DFT results

formula & symmetry & system & functional & remark & result & observed \\
\hline
ordered Zr$_{0.4}$Ti$_{0.6}$N & Immm & - & DFT (PBEsol) & - & lowest optical phonon frequency at Γ (imaginary shown as negative) 149.6 cm⁻¹ & - \\
SrAu$_{2}$SnSe$_{4}$ (010) surface & I222 & 11.8 Å thin film & DFT (r2SCAN) & - & valence band maximum below the vacuum level 5.57 eV & - \\
Fe$_{3}$Ni$_{3}$Pd$_{2}$ & Cmmm & - & DFT (PBEsol) & - & mean atomic volume 11.9 Å³ per atom & - \\
Pt$_{3}$Ni (11$\bar{2}$0) surface & R$\bar{3}$m & 4.1 Å thin film & hybrid DFT (HSE06) & - & net magnetic moment μ 0.76 μB per atom & - \\
Ba$_{2}$Cu$_{3}$AgO$_{4}$ & C2/m & - & SevenNet-0 (machine-learned potential) & - & bulk elastic modulus 62 GPa & - \\
CuSnSb$_{2}$ (110) surface & I$\bar{4}$2d & 10.9 Å thin film & DFT-LDA & - & theoretical band gap 0.00 eV & - \\
ordered AgTa$_{0.5}$Nb$_{0.5}$O$_{3}$ & P4/mmm & - & r2SCAN+rVV10 & - & mean atomic volume 12.3 Å³ per atom & - \\
ordered Co$_{2}$Si$_{0.5}$Ge$_{0.5}$ & Pmn2$_{1}$ & - & SevenNet-l3i5 (machine-learned potential) & - & mean atomic volume 11.2 Å³ per atom & - \\
LiIO$_{3}$ & P3 & Pb on the Li site, on 1 of 6 sublattice sites & r2SCAN+rVV10 & doubtful: it includes the strain energy of another functional's geometry & substitution energy E$_{sub}$ 4.87 eV & - \\
pyrochlore Ca$_{2}$Sb$_{2}$O$_{7}$ & - & - & DD-r2SCANH & - & theoretical widest DOS gap near the Fermi level E$_{F}$ 2.635 eV; theoretical energy gap between occupied and unoccupied states 2.635 eV & Ca2Sb2O7 (orthorhombic, Imma): band gap 4.5 eV (powder, UV-vis diffuse reflectance) \\
Ga2Al3As5 & Cm & neutral As vacancy (site 3 of 5), 30-atom cell & r2SCAN+rVV10 & - & total spin magnetic moment of the cell 1 Bohr magnetons; max. atomic spin moment m$_{s}$ 0.130 Bohr magnetons & - \\
Sr2LaTaO6 & C2/m & - & MACE-MPA-0+D3(BJ) (machine-learned potential) & - & bulk elastic modulus 126 GPa & - \\
3R-TaSe2 & R3m & Bi substituting for Ta, 6.25% Bi & DFT-LDA & - & density of states N(E) averaged over approximately E$_{F}$ ± 0.4 eV 0.570 states/eV per atom & - \\
hexagonal GaTe & - & Co on the Te site, on 1 of 16 sublattice sites & r2SCAN+D3(BJ) & - & cell parameter a 4.051 Å; c-axis length 16.75 Å; average nearest-neighbor distance at the 3-coordinate dopant site 2.416 Å; ΔV$_{atom}$/V$_{atom}$ -2.389 % & - \\
Ir2InGa & P4/mmm & Al substituting for Ga, 1 in 8 & DFT (r2SCAN) & - & cell parameter a 2.988 Å; c-axis length 6.846 Å; average nearest-neighbor distance at the 8-coordinate dopant site 2.600 Å; ΔV$_{atom}$/V$_{atom}$ -0.154 % & - \\
Mg2HfZrN4 & P2/m & Ga substituting for Mg (site 1 of 2), 1 in 8 & optB88-vdW & - & theoretical widest DOS gap near the Fermi level E$_{F}$ 1.192 eV; theoretical energy gap between occupied and unoccupied states 0.000 eV & - \\
Ba$_{2}$RaAl$_{3}$Si$_{3}$H$_{3}$ & R3 & - & hybrid DFT (HSE06) & - & enthalpy of formation -0.48 eV per atom & - \\
SrSc$_{4}$Zn$_{5}$ & - & (110) surface slab, ~7 Å thick, indexed on the ordered crystal's axes, outermost Sr replaced by Ca & DFT-LDA & - & theoretical band gap 0.00 eV & - \\
FeSi-type OsSi & P2$_{1}$3 & - & DFT (r2SCAN) & - & median photon energy of the optical transitions 3.418 eV & - \\
ScAgGa & - & (100) surface slab, ~9 Å slab cut parallel to {11-20} of the hexagonal parent structure, with Au occupying the outermost Ag sites & DFT (PBEsol) & - & mean nearest-neighbor separation 2.686 Å; out-of-plane distance between the outermost atoms 6.984 Å; nearest-neighbor distance between a substituted site and the rest of the film 2.582 Å & - \\
CoTeI & C2/m & two-dimensional crystal, 1 ML & r2SCAN+rVV10 & - & mean nearest-neighbor separation 2.552 Å; out-of-plane distance between the outermost atoms 3.015 Å; cell parameter a 3.730 Å; lattice constant b 6.617 Å & - \\
wolframite-type MgMoO$_{4}$ & P2/c & Sn on the Mg site, on 1 of 4 sublattice sites & mBEEF & doubtful: it includes the strain energy of another functional's geometry & substitution energy E$_{sub}$ 4.57 eV & - \\
Hf$_{2}$Ir$_{5}$Pt & Pbam & neutral H at an interstitial site, 32-atom supercell, referenced to the pure elements & PET-MAD-S 1.6 (machine-learned potential) & - & formation energy 0.24 eV & - \\
Pb4GeTe5 & I4 & - & DFT (PBEsol) & - & mean atomic volume 32.1 Å³ per atom & - \\
Ba2CaAu3Sn4 & P-4m2 & neutral O interstitial, 30-atom cell & SG4 & - & density of states N(E) averaged over approximately E$_{F}$ ± 0.4 eV 0.461 states/eV per atom & - \\
MgGa$_{2}$Se$_{3}$Te & C2 & - & hybrid DFT (HSE06) & - & average distance d$_{avg}$ from Mg to the 4 nearest atoms 2.645 Å & - \\
Ga$_{2}$Si$_{2}$O$_{7}$ & C2/m & Zn on the Ga site, on 1 of 8 sublattice sites & hybrid DFT (HSE06) & - & theoretical widest DOS gap near the Fermi level E$_{F}$ 5.262 eV; theoretical energy gap between occupied and unoccupied states 0.000 eV; total spin magnetic moment of the cell 1 Bohr magnetons; max. atomic spin moment m$_{s}$ 0.129 Bohr magnetons & - \\
Pd$_{3}$Cu$_{13}$ & Amm2 & - & DFT-LDA & - & density of states N(E) averaged over approximately E$_{F}$ ± 0.4 eV 0.301 states/eV per atom & - \\
CaRuZn & C2/m & - & DFT (r2SCAN) & - & cell parameter a 9.247 Å; lattice constant b 5.453 Å; c-axis length 5.145 Å & - \\
LaRu (11$\bar{2}$0) surface & P6$_{3}$/mmc & 7.3 Å thin film & HISS & - & density of states N(E) averaged over approximately E$_{F}$ ± 0.2 eV 0.514 states/eV per atom & - \\
Ir$_{3}$Si & - & (101) surface slab, thickness t ≈ 11 Å & OFR2 & - & work function 5.01 eV & - \\
MgTaPt$_{2}$ & P4/mmm & - & hybrid DFT (HSE06) & - & density of states N(E) averaged over approximately E$_{F}$ ± 0.2 eV 0.299 states/eV per atom; average band velocity magnitude at E$_{F}$ 7.748 10⁵ m/s & - \\